Computed values

Compound & Space group & Case & Theory & Remark & Mean atomic volume [Å³/atom] & expt. \\
\hline
Al$_{2}$W$_{3}$O$_{12}$ & Pbcn & - & r2SCAN+D3(BJ)-ATM & - & 15.2 & - \\
FeBiO$_{4}$ & I4$_{1}$/a & P = 6 GPa & HSE06 hybrid DFT & doubtful: the run may have ended in a false, metastable or unconverged electronic or spin state & 11.5 & - \\
Fe7Pb & I4/mmm & - & PET-OMat-S (machine-learned potential) & - & 13.1 & - \\
B$_{2}$PN & Amm2 & - & GFN1-xTB (tight binding) & - & 11.8 & - \\
Pb5SnS6 & P2/m & at 1.5 GPa & PET-MAD-S 1.6 (machine-learned potential) & - & 25.8 & - \\
ZrTi3V8N4 & I4mm & - & PET-OMat-S (machine-learned potential) & - & 12.2 & - \\
Ni$_{3}$ZnO$_{7}$ & R$\bar{3}$ & (0001) plane strained biaxially by -1% & r2SCAN meta-GGA & - & 10.0 & - \\
Pt$_{3}$Pd$_{2}$Cu & P$\bar{3}$m1 & - & r2SCAN meta-GGA & - & 14.6 & - \\
LaPt$_{3}$Ge & P4mm & - & PET-OMat-S (machine-learned potential) & - & 19.7 & - \\
AlB2 & P6/mmm & - & vdW-DF3-opt2 & - & 8.5 & - \\
Ca$_{6}$W$_{2}$N$_{6}$O & R$\bar{3}$ & P = 6 GPa & PET-OMat-S (machine-learned potential) & - & 15.7 & - \\
Pb$_{7}$SSe$_{5}$Te & R3m & - & r2SCAN meta-GGA & - & 29.8 & - \\
WTiSi$_{2}$C$_{4}$ & P3m1 & P3m1-ordered, unlike-pair fraction 40% & PET-OMAD-S (machine-learned potential) & - & 11.6 & - \\
GeSi$_{5}$N$_{8}$ & F$\bar{4}$3m & - & AM05 & - & 8.6 & - \\
InNi$_{4}$ & Immm & without spin polarization & GGA-PBEsol & - & 12.1 & - \\
K$_{2}$CdCl$_{4}$ & C2/m & - & r2SCAN meta-GGA & - & 27.1 & - \\
HgZn$_{2}$Cd$_{2}$STe$_{4}$ & P1 & P1-ordered, unlike-pair fraction 67% & HSE06 hybrid DFT & - & 30.4 & - \\
Pb$_{3}$HgTe$_{4}$ & P$\bar{1}$ & ordered P$\bar{1}$ structure & r2SCAN meta-GGA & - & 34.9 & - \\
HfTaZr & Imma & - & r2SCAN meta-GGA & - & 21.5 & - \\
LaNa$_{2}$BiS$_{4}$ & P$\bar{1}$ & under uniaxial strain of -3% in the [001] direction & MACE-MPA-0 (machine-learned potential) & - & 24.9 & - \\
CuSbAs$_{2}$ & I$\bar{4}$2d & (001) plane strained biaxially by +3% & SevenNet-0 (machine-learned potential) & - & 25.2 & - \\
BaMgAu & P4/nmm & - & WC & doubtful: it relaxed to a cell whose proportions differ from the given one's by over 8% & 28.7 & - \\
CsRbCd2SbAs & Amm2 & - & r2SCAN meta-GGA & - & 33.6 & - \\
La$_{2}$Fe$_{17}$ & R$\bar{3}$m & (0001) plane strained biaxially by -1% & MACE-MPA-0 (machine-learned potential) & - & 14.1 & - \\
SiO$_{2}$ & Cc & (001) plane strained biaxially by +0.75% & MACE-MPA-0 (machine-learned potential) & - & 16.1 & unstrained SiO2 (Cc): volume = 14.74 Å³/atom (diffraction) \\
Mg$_{4}$CuGa & I422 & (110) plane strained biaxially by +0.8% & PET-OMAD-S (machine-learned potential) & - & 18.9 & - \\
Ta4Mn & I4/m & - & HISS & - & 16.7 & - \\
Pd$_{5}$Ag & C2/m & (001) plane strained biaxially by -1% & DFT-LDA & - & 14.3 & - \\
B$_{5}$PAs$_{2}$Sb$_{2}$ & Imm2 & - & mBEEF & - & 14.8 & - \\
SrPdNiGa$_{5}$ & Imm2 & - & GGA-PBEsol & - & 17.7 & - \\
MgLa3O & Pm-3m & at 0.5 GPa & PET-OMAD-S (machine-learned potential) & - & 26.2 & - \\
CsRbHg$_{2}$SbP & P$\bar{3}$m1 & - & SOGGA & - & 33.8 & - \\